Calculations on ZnY2GeO6 in R-3 with GW (G₀W₀@r2SCAN) yield a calculated energy band gap of 6.06 eV.
Calculations on La3PAs2 in Immm, #71 with PET-OMAD-S (machine-learned potential) yield a formation enthalpy of -1.40 eV/atom.
Calculations on Sc3Ru2Zn in P4/mmm, #123 with LDA yield a density of states within about 0.2 eV of the Fermi energy of 0.643 states/eV per atom.
Calculations on 1T-VSe2 (+2% [0001] uniaxial strain) with r2SCAN+rVV10 yield a density of states within about 0.2 eV of the Fermi energy of 0.517 states/eV per atom, an average Fermi velocity of 1.787 10⁵ m/s, a spin polarization ratio near the Fermi energy of 83.82 % and a largest local magnetic moment (spin contribution) of 1.320 Bohr magnetons.
Calculations on Ba2CaSnSe3S in Pm with r²SCAN yield a formation enthalpy of -1.84 eV/atom.
With HSE12s+SOC, we obtain for Y4AgIn in P4/mmm, #123 a density of states within about 0.2 eV of the Fermi energy of 1.145 states/eV per atom.
Calculations on Pt4GaSi in P4/mmm, #123 with r²SCAN yield a calculated energy band gap of 0.00 eV.
Calculations on Al3B4N7 in R3m, #160 with r²SCAN yield a lowest zone-center optical phonon frequency (negative if imaginary) of 118.1 cm-1, a lattice thermal conductivity at 300 K, averaged over x, y and z of 40.62 W m-1 K-1, a κ_L (⊥ c, 300 K) of 40.80 W m-1 K-1, a lattice thermal conductivity in the c direction at 300 K of 40.25 W m-1 K-1 and a mean κ_lat of the monoisotopic crystal at T = 300 K of 41.46 W m-1 K-1.
With WC, we obtain for GaAl4N5 in R3m, #160 an effective mass of electrons of 0.38 m_0.
Calculations on GaB3As4 in R3m (at 10 GPa) with PET-MAD-S 1.6 (machine-learned potential) yield a lowest zone-center optical phonon frequency (negative if imaginary) of 64.64 cm-1.
Calculations on Cs2NaRhF6 in Fm-3m (+3% biaxial strain in the (001) plane) with LDA yield a total energy per atom referenced to zero strain of 7.330 meV/atom and a mean in-plane stress (negative in compression) of 2.430 GPa.
Calculations on L10 MnPd (-0.75% [110] uniaxial strain) with r²SCAN yield a lattice constant a of 3.176 Å, a c-axis lattice parameter of 2.966 Å, a density ρ of 8.955 g/cm³, an average nearest-neighbour interatomic distance of 2.685 Å, a shortest Mn nearest-neighbour distance of 2.685 Å and a d_max from Mn to its first coordination shell of 3.176 Å. In experiments on unstrained MnPd (P4/mmm), a = 2.877, c = 3.585 Å (diffraction).
With r²SCAN, we obtain for ZnTl2Se4 in I-4, #82 a calculated smallest valence-to-conduction band gap at the same k-point of 0.596 eV.
With MACE-MPA-0+D3(BJ) (machine-learned potential), we obtain for cadmoselite (CdSe) (+2% [1-100] uniaxial strain) a total energy per atom referenced to zero strain of 1.192 meV/atom and a uniaxial normal stress (compression negative) of 0.676 GPa.
With r²SCAN, we obtain for Ca6SeSTe4 in C2/m, #12 (lattice parameters set to Sr6SeSTe4 values) (remark: without LO-TO splitting) an ω_max(Γ) of 209 cm-1.
With HSE06, we obtain for NbMoSi4 in C2/m (at 3 GPa) a density of states within about 0.2 eV of the Fermi energy of 0.223 states/eV per atom.